Q: What does DFT-PBE give for CaSrNCl [R3m] (remark: without LO-TO splitting)?
A: The highest phonon wavenumber at q = 0 (without LO–TO splitting) is 397 cm⁻¹.

Task: estimate the RPBE result for disodium oxide (Na2O) [Pn-3m] (remark: without LO-TO splitting).
Answer: highest phonon wavenumber at q = 0 (without LO–TO splitting) 395 cm⁻¹

Q: What does SevenNet-l3i5 (machine-learned potential) give for Al4P2AsSb [Pmm2] (remark: without LO-TO splitting)?
A: The highest phonon wavenumber at q = 0 (without LO–TO splitting) is 375 cm⁻¹.

Q: What does DFT-PBE give for Ga2Sc3N5 [C2/m] (remark: without LO-TO splitting)?
A: The highest phonon wavenumber at q = 0 (without LO–TO splitting) is 591 cm⁻¹.

In experiments on Si0.75Ge0.25 (diamond-type random alloy, Fd-3m), the highest zone-centre phonon is 502 cm⁻¹ (film, 300 K, Raman scattering).
Q: What does DFT-PBE give for GeSi3 [P3m1] (constrained to the SnSi3 lattice) (remark: without LO-TO splitting)?
A: The highest phonon wavenumber at q = 0 (without LO–TO splitting) is 421 cm⁻¹.

Task: estimate the MACE-MPA-0 (machine-learned potential) result for NbNiGe2Si2 [F222] (remark: without LO-TO splitting).
Answer: highest phonon wavenumber at q = 0 (without LO–TO splitting) 288 cm⁻¹

Task: estimate the PET-OMAD-S (machine-learned potential) result for SnGe3 [P-4m2] (remark: without LO-TO splitting).
Answer: highest phonon wavenumber at q = 0 (without LO–TO splitting) 255 cm⁻¹

Task: estimate the DFT-r2SCAN result for cubic zirconium mononitride (under biaxial strain of +3% in the (001) plane) (remark: without LO-TO splitting).
Answer: highest phonon wavenumber at q = 0 (without LO–TO splitting) 507 cm⁻¹

In experiments on In2O3 (R-3c), the highest zone-centre phonon is 590.3 cm⁻¹ (powder, room-temperature Raman scattering).
Task: estimate the DFT-r2SCAN result for corundum-type indium(III) oxide (remark: without LO-TO splitting).
Answer: highest phonon wavenumber at q = 0 (without LO–TO splitting) 611 cm⁻¹

Q: What does DFT (LDA) give for GaInPAs [P3m1] (+2.25% uniaxial strain parallel to [0001]) (remark: without LO-TO splitting)?
A: The highest phonon wavenumber at q = 0 (without LO–TO splitting) is 334 cm⁻¹.

Task: estimate the DFT-PBEsol result for HZO (HfZrO4) [P-4m2] (+1.5% biaxial strain in (001), no Poisson relaxation) (remark: without LO-TO splitting).
Answer: highest phonon wavenumber at q = 0 (without LO–TO splitting) 635 cm⁻¹

Q: What does SevenNet-0 (machine-learned potential) give for HfGeO4 [P-4m2] (remark: without LO-TO splitting)?
A: The highest phonon wavenumber at q = 0 (without LO–TO splitting) is 703 cm⁻¹.